Zn3Te2I2 (space group P-4m2) by r2SCAN+D4 => average volume per atom 32.1 A^3/atom
Ga3AsS3 (space group Pc) by DFT (r2SCAN) => average volume per atom 22.6 A^3/atom
Hf3CaS6 (space group C2/m) by DFT (PBEsol) => average volume per atom 21.7 A^3/atom
GaO(OH) (space group R3m) by r2SCAN+rVV10 => average volume per atom 8.7 A^3/atom; vs experiment: GaO(OH) (Pnma): volume = 8.21 Å³/atom (303 K, diffraction)
TlAsF6 (space group R-3) by DFT (r2SCAN) => average volume per atom 15.2 A^3/atom
MnP-type VAs, no spin by r2SCAN+rVV10 => average volume per atom 15.0 A^3/atom
CuLiCN2 (space group Cmme) by DFT (r2SCAN) => average volume per atom 13.1 A^3/atom
Au3Rb2 (space group Immm) by DFT (r2SCAN) => average volume per atom 29.2 A^3/atom; vs experiment: volume = 28.51 Å³/atom (diffraction)
In2BaSe4 (space group Pnma) by r2SCAN+rVV10 => average volume per atom 26.7 A^3/atom
Li2V8Au3H7 (space group I-4m2) by DFT (r2SCAN) => average volume per atom 10.2 A^3/atom
MgZnO2 (space group Pmc21) by hybrid DFT (HSE06) => average volume per atom 11.9 A^3/atom
YN6 (space group P63/m) by DFT (r2SCAN) => average volume per atom 16.5 A^3/atom
CdTlBO3 (space group P2_13) by hybrid DFT (HSE06) => average volume per atom 16.6 A^3/atom
Hg3SiTe2F6 (space group P-3m1), no spin by DFT (r2SCAN) => average volume per atom 20.1 A^3/atom
Tl3PtPd2 (space group P-3m1) by DFT (r2SCAN) => average volume per atom 19.3 A^3/atom
GaPdY (space group Pnma) by DFT (PBE) => average volume per atom 19.9 A^3/atom
Na2W4O13 (space group C2) by DFT (r2SCAN) => average volume per atom 13.8 A^3/atom
NaBBr4 (space group P2_1/m) by r2SCAN+rVV10 => average volume per atom 28.5 A^3/atom
Bi3CsS5 (space group Pnma), no spin by r2SCAN+rVV10 => average volume per atom 28.9 A^3/atom; vs experiment: Bi3CsS5 (Pnma): volume = 28.82 Å³/atom (diffraction)
RbHg2 (space group Imma) by DFT (r2SCAN) => average volume per atom 34.7 A^3/atom
BeOs4ReW2B2 (space group Cmc2_1) by DFT (r2SCAN) => average volume per atom 12.2 A^3/atom
KCu2Si (space group R-3m) by DFT (r2SCAN) => average volume per atom 21.6 A^3/atom
NaKSiF6 (space group F-43m) by r2SCAN+rVV10 => average volume per atom 13.6 A^3/atom; vs experiment: NaKSiF6 (Pnma): volume = 13.94 Å³/atom (diffraction)
Na2N2O5 (space group C2) by DFT (PBEsol) => average volume per atom 13.1 A^3/atom
RhSCl (space group F-43m) by DFT (r2SCAN) => average volume per atom 21.1 A^3/atom
WBe4O7 (space group F-43m) by DFT (r2SCAN) => average volume per atom 9.1 A^3/atom
BiB3O6 (space group I-42d) by DFT (r2SCAN) => average volume per atom 10.2 A^3/atom; vs experiment: BiB3O6 (C2): volume = 11.13 Å³/atom (diffraction)
K3PS3 (space group R3m) by DFT (r2SCAN) => average volume per atom 27.5 A^3/atom
Ti2Te3 (space group R3m) by r2SCAN+D4 => average volume per atom 26.4 A^3/atom
TaO5P (space group Cc) by DFT (r2SCAN) => average volume per atom 12.7 A^3/atom; vs experiment: TaO5P (P21/c): volume = 14.08 Å³/atom (diffraction)
LaBa2SbO6 (space group R-3) by DFT (PBEsol) => average volume per atom 15.9 A^3/atom
ZrBaN2 (space group R-3m) by DFT (r2SCAN) => average volume per atom 15.9 A^3/atom